Simulation summary

r2SCAN gives hexagonal Zr2CO (#194) a density of 6.88 g/cm³, an energy above competing phases of 104 meV/atom, a cohesive energy of 7.35 eV/atom and a states at Fermi level of 0.24 per eV per atom. r2SCAN gives triclinic Zr7Sn15TcSbO48 (#1) a volume of 12.2 Å³/atom. r2SCAN gives TaGeAs (P4/nmm) a bulk modulus of 158 GPa. r2SCAN predicts that cubic Ti2FeCo3Ga2 (#224) has a calculated band gap of 0.00 eV. r²SCAN+U predicts that orthorhombic TiO2 (#63) has a formation energy of -3.23 eV/atom. Measurements on TiO2 (phase not stated) find a formation enthalpy of -944.7 kJ/mol (298 K). r2SCAN gives hexagonal LaPd2 (#189) a shear modulus of 19 GPa and a Young's modulus of 52 GPa. r2SCAN predicts that MnFe4Si3 (Im-3m) has a largest atomic moment of 2.76 μB, a magnetisation of 0.42 T, a size of the spin polarisation at Fermi level of 100 % and a lead of parallel spins over the best other order of 61 meV per magnetic atom. In the lab, MnFe4Si3 (alloy, P63/mcm) shows a saturation moment per atom of 0.9523 μB (20 K, vibrating-sample magnetometry). r2SCAN gives Ti4WGe5Sb5 (P4/n) a volume of 18.6 Å³/atom. r2SCAN predicts that rhombohedral Ga2Ti4N3 (#166) has a volume of 12.0 Å³/atom. r2SCAN gives the (11-22) surface of MoP (P-6m2) a work function of 4.54 eV. r²SCAN+rVV10 predicts that tetragonal Rb2Cd2AsI3 (#115) has a density of 4.69 g/cm³, an energy above competing phases of 19 meV/atom and a cohesive energy of 2.49 eV/atom. r2SCAN gives the (0001) facet of hexagonal KB4CN3 (#187) an ionization potential of 0.98 eV. HSE06 predicts that hexagonal K5AgP2 (#194) has a calculated band gap of 1.13 eV. r²SCAN+rVV10 predicts that monoclinic RhCuGa2 (#4) has a volume of 13.6 Å³/atom. r2SCAN predicts that orthorhombic BeGaAsTe (#24) has a volume of 22.7 Å³/atom. the study of a defect (r²SCAN+rVV10, against HSE06's band edges, with one trapped carrier's self-interaction removed) gives substitutional beryllium on the aluminum site in tetragonal ZnAl6As4Se4 (#121) a defect's formation energy in mid-gap, under the growth that favours it of 0.62 eV. r2SCAN predicts that tetragonal SrLa2Cu2O7 (#139) has a density of 6.68 g/cm³, an energy above competing phases of 13 meV/atom and a cohesive energy of 5.50 eV/atom. HSE06 predicts that orthorhombic TlAuS2 (#74) has a magnetic moment of 0.00 μB/atom. r2SCAN gives the (211) surface of Co17Ni12 (I-43m) a surface energy of 2.38 J/m2. r2SCAN predicts that tetragonal La2CoN2 (#139) has a density of 7.03 g/cm³, an energy above competing phases of 57 meV/atom, a cohesive energy of 5.60 eV/atom and a states at Fermi level of 0.34 per eV per atom. r²SCAN+rVV10 gives pyrochlore Lu2Ge2O7 (Fd-3m) a shear modulus of 133 GPa and a Young's modulus of 335 GPa. BEEF-vdW gives tetragonal Cu2InBSe4 (#82) (compare: mixture) a formation energy in BEEF-vdW of -0.238 eV per atom, a spread of the formation energy over BEEF-vdW's ensemble of 0.059 eV per atom, a spread of the energy above the mixture of its competing phases of 11 meV per atom and a share of the ensemble in which it lies below the mixture of its competing phases of 0.00 %. r²SCAN, against HSE06's band edges predicts that substitutional vanadium on the aluminum site in monoclinic Al14P8Te9 (#4) has a defect's donor level, below the conduction-band bottom of 1.69 eV, a defect's acceptor level, above the valence-band top of 1.44 eV and a defect's deepest level, from the nearer band edge of 0.46 eV. r²SCAN+rVV10 gives brucite Mg(OH)2 (P-3m1) a density of 2.47 g/cm³, an energy above competing phases of -21 meV/atom and a cohesive energy of 4.35 eV/atom. In the lab, it shows a density of 2.36 g/cm³ (hexagonal, 298 K) and a cohesive energy of 2005.9 kJ/mol, or 4.1579 eV per atom (298 K).